Computed values

LaCr2Si2C (P4/mmm, no. 123) | rMS-RPBEl | density of states N(E) averaged over approximately E_F ± 0.2 eV: 0.552 states/eV per atom
Ti2IrCu5 (C222, no. 21) | rSCAN | formation energy per atom: -0.2 eV/atom
LiZnAs (F-43m, no. 216), on the lattice of LiZnP | PBEsol | computed energy band gap: 0.8 eV; vs measured: unstrained LiZnAs (F-43m): band gap 1.51 eV (300 K, optical absorption edge)
chalcopyrite ZnSnP2, +1.6% uniaxial strain along [001] | LDA | min. optical phonon freq. at Γ (imag. as negative): 83.74 cm⁻¹
Ta2Nb2AsN3 (Pmm2), -0.8% biaxial strain in the (001) plane | r2SCAN (remark: without LO-TO splitting) | top zone-centre optical mode: 549 cm⁻¹
MnNi5P (P4/mmm, no. 123) | HSE06 | computed energy band gap: 0.0 eV
WAl (Cmcm, no. 63) | PBEsol | density of states N(E) averaged over approximately E_F ± 0.2 eV: 0.607 states/eV per atom | Fermi velocity averaged over the Fermi surface: 3.959 10⁵ m/s
Al4N3P (Cm, no. 8) | revTPSS | hole conductivity effective mass (directional harmonic mean): 0.397 m₀
chalcopyrite ZnGeP2 | GW (G0W0 from r2SCAN) | computed direct band gap: 2.005 eV; vs measured: smallest direct gap 2.34 eV (300 K, reflectance spectra)
ordered Cd0.2Zn0.8Te (Imm2, no. 44) | PBEsol | transverse elastic wave velocity in the polycrystal: 1.932 km/s | Debye temperature derived from elastic moduli: 209.1 K
γ′-Ni3Al (Pm-3m), +3.6% biaxial strain in the (110) plane | SevenNet-l3i5 (machine-learned potential) | atomic volume: 12 A^3/atom
Pb3ZnS4 (P4/mmm), on the lattice of Pb3SnS4 | r2SCAN | min. optical phonon freq. at Γ (imag. as negative): -149.7 cm⁻¹